- lead silicofluoride (R-3, No. 148), -0.5% biaxial strain in the (10-10) plane: HSE06@PBE calculated smallest valence-to-conduction band gap at the same k-point 7.359 eV
- W2Re2Se7Te (Pm, No. 6), +3% uniaxial strain along [100]: PBE+D3(BJ) longest Se–neighbour distance in the first coordination sphere 2.617 Å, average strain perpendicular to the loading direction -0.682 %
- Ga6Se5S, freestanding sheet: PBE (remark: doubtful) CBM depth below vacuum 3.82 eV
- scandium orthoaluminate (C2/m, No. 12), -2.25% uniaxial strain along [100], other dimensions held: PBEsol total energy per atom referenced to zero strain 4.678 meV atom⁻¹, uniaxial stress (tension positive) -5.520 GPa
- Cs2ZnSeSO6 (R-3m, No. 166), -0.5% biaxial strain in the (0001) plane: LDA calculated band-gap energy 3.73 eV
- GeSi3O8 (C2/m, No. 12), -2.4% biaxial strain in the (001) plane: SevenNet-0 (machine-learned potential) (remark: without LO-TO splitting) highest optical phonon frequency at Γ 938 cm⁻¹
- Pd2Co3Si10 (R-3m, No. 166): PET-OMat-S (machine-learned potential) incompressibility 136 GPa
- AlCo6P4 (P-6m2, No. 187): PBEsol volume per atom 10.9 Å³/atom
- CoCu (P3m1), +0.75% biaxial strain in the (0001) plane: MEAM (force field) total energy per atom referenced to zero strain 1.204 meV atom⁻¹, ⟨σ∥⟩ (tension positive) 2.188 GPa
- RuGe (F-43m): GW (G0W0 from PBE) calculated smallest valence-to-conduction band gap at the same k-point 0.546 eV; vs measured: RuGe (B20 cubic, P213): band gap = 0.15 eV (ceramic, electrical resistivity)
- TiNbCo4 (F-43m, No. 216): MACE-MPA-0 (machine-learned potential) volume per atom 12.7 Å³/atom
- germanium(II) fluoride (P212121, No. 19), +1.5% uniaxial strain along [001]: PBE reciprocal of the direction-averaged inverse hole effective mass 2.443 mₑ
- YScInN3 (P-3m1, No. 164), +3% biaxial strain in the (0001) plane: PET-OMAD-S (machine-learned potential) total energy per atom referenced to zero strain 25.45 meV atom⁻¹, ⟨σ∥⟩ (tension positive) 10.31 GPa
- titanium(III) nitride, +2.25% biaxial strain in the (001) plane, other dimensions held: PBE calculated band-gap energy 0.00 eV; vs measured: unstrained TiN (rock-salt (B1), Fm-3m): band gap = 0 eV (a metal, no gap)
- In2TeS (P21/m): LDA (remark: doubtful: it includes the strain energy of another functional's geometry) E − E(Fmmm ordering) -15.26 meV atom⁻¹
- CoAgCu2 (Pmm2), -0.8% uniaxial strain along [001]: LDA calculated band-gap energy 0.00 eV
- NbWS2Se2 (P3m1, No. 156): PBE+D3(BJ) formation energy per atom -0.88 eV/atom
- WMo3S6Se2 (Cm, No. 8), +3% biaxial strain in the (100) plane: r2SCAN+D3(BJ) conduction-band effective mass 0.59 mₑ
- Li2O (Fm-3m), +2% biaxial strain in the (111) plane: PBE lowest zone-center optical phonon frequency (negative if imaginary) 378.9 cm⁻¹
- InGa2AuSb4 (Pmm2, No. 25): PBEsol (remark: doubtful) density of states N(E) averaged over approximately EF ± 0.2 eV 0.420 states/eV per atom
- Pt5Te4 (P21/c): TPSS (remark: doubtful: it includes the strain energy of another functional's geometry) formation energy per atom -0.20 eV/atom
- wurtzite aluminum monophosphide: PBEsol volume per atom 20.5 Å³/atom
- Ta3V (P2/m, No. 10), -0.8% biaxial strain in the (001) plane: PBEsol longest Ta–neighbour distance in the first coordination sphere 3.341 Å, out-of-plane strain normal to (001) 0.924 %
- Nb6WC2N5 (P3m1, No. 156), +1% biaxial strain in the (0001) plane: MACE-MPA-0 (machine-learned potential) volume per atom 11.1 Å³/atom